First-principles data

With DFT (PBEsol), we obtain for Co<sub>4</sub>NbTa<sub>3</sub>Ge<sub>4</sub> (space group P-43m) (+1% axial strain in the [110] direction) a volume of 15.0 Å³/atom.
With MACE-MPA-0 (machine-learned potential), we obtain for GeSi<sub>10</sub>C (space group P3m1) a volume of 19.1 Å³/atom.
Calculations on GeSiCSn (space group P3m1) with DFT (PBEsol) yield a volume of 18.3 Å³/atom.
Calculations on Al<sub>2</sub>PAs (space group P-4m2) (+1.2% axial strain in the [001] direction) with PET-MAD-S 1.6 (machine-learned potential) yield a volume of 21.8 Å³/atom.
Calculations on YMg<sub>2</sub> (space group Fd-3m) with DFT (PBEsol) yield a volume of 25.3 Å³/atom. Experimentally, YMg2 (P63/mmc) has a volume of 25.65 Å³/atom (diffraction).
With PET-MAD-S 1.6+D3(BJ) (machine-learned potential), we obtain for AgCuGa2Te3S (space group Cm) a volume of 26.0 Å³/atom.
With GFN1-xTB (tight binding), we obtain for Al<sub>2</sub>In<sub>2</sub>NP<sub>3</sub> (space group Amm2) a volume of 21.4 Å³/atom.
Calculations on gold (space group Fm-3m) with DFT (PBEsol) yield a volume of 17.0 Å³/atom. Experiment gives it a volume of 16.88 Å³/atom (293 K, diffraction).
With DFT (PBEsol), we obtain for SnSiO<sub>4</sub> (space group I-4) (at 2.5 GPa) a volume of 15.9 Å³/atom.
Calculations on ScRbTe<sub>2</sub> (space group P6<sub>3</sub>/mmc) (+0.8% (0001) biaxial strain) with DFT-LDA yield a volume of 31.6 Å³/atom.
Calculations on SrO4I2 (space group Ccce) with PET-OMAD-S+D3(BJ) (machine-learned potential) yield a volume of 17.6 Å³/atom.
With vdW-DF3-opt2, we obtain for CrB-type vanadium monoboride (+2.4% (100) biaxial strain) a volume of 9.3 Å³/atom. In the lab, unstrained VB (Cmcm) shows a volume of 9.43 Å³/atom (diffraction).
Calculations on InTiSeS (space group R3m) with DFT (PBEsol) yield a volume of 20.5 Å³/atom.
With r2SCAN meta-GGA, we obtain for AlScYN<sub>3</sub> (space group C2/m) a volume of 11.5 Å³/atom.
Calculations on AlCuTi<sub>2</sub> (space group Amm2) with r²SCAN+SOC yield a volume of 15.5 Å³/atom.
With r2SCAN meta-GGA, we obtain for RbYS2 (space group P63/mmc) (+0.75% biaxial strain in the (10-10) plane) a volume of 27.7 Å³/atom. In the lab, unstrained RbYS2 (R-3m) shows a volume of 26.95 Å³/atom (302 K, diffraction).
Calculations on CuLaS<sub>2</sub> (space group P3m1) (at 1 GPa) with DFT (PBEsol) yield a volume of 21.5 Å³/atom. In the lab, CuLaS2 (P21/c) at ambient pressure shows a volume of 20.86 Å³/atom (diffraction).
Calculations on In<sub>3</sub>Nb<sub>2</sub>HfTi<sub>6</sub> (space group Cmmm) (+2.4% (001) biaxial strain) with r2SCAN meta-GGA yield a volume of 19.1 Å³/atom.
With r2SCAN meta-GGA, we obtain for Sn<sub>5</sub>Se<sub>4</sub>Te (space group Immm) a volume of 28.2 Å³/atom.
Calculations on PbCsCO<sub>3</sub>F (space group P-6m2) (+1.5% (0001) biaxial strain) with PBEsol+SOC yield a volume of 18.1 Å³/atom. Measurements on unstrained PbCsCO3F (P-6m2) find a volume of 18.35 Å³/atom (293 K, diffraction).
Calculations on ZnPt<sub>2</sub>Sc (space group I4/mmm) with SCAN+rVV10 yield a volume of 15.1 Å³/atom.
With DFT (PBEsol), we obtain for Ga<sub>3</sub>LuY<sub>3</sub>B (space group Cm) a volume of 21.0 Å³/atom.
With r2SCAN meta-GGA, we obtain for Cd<sub>3</sub>BeTe<sub>4</sub> (space group Amm2) a volume of 31.8 Å³/atom.
With HSE06 hybrid DFT, we obtain for AlW<sub>8</sub>B<sub>3</sub> (space group P422) a volume of 12.9 Å³/atom.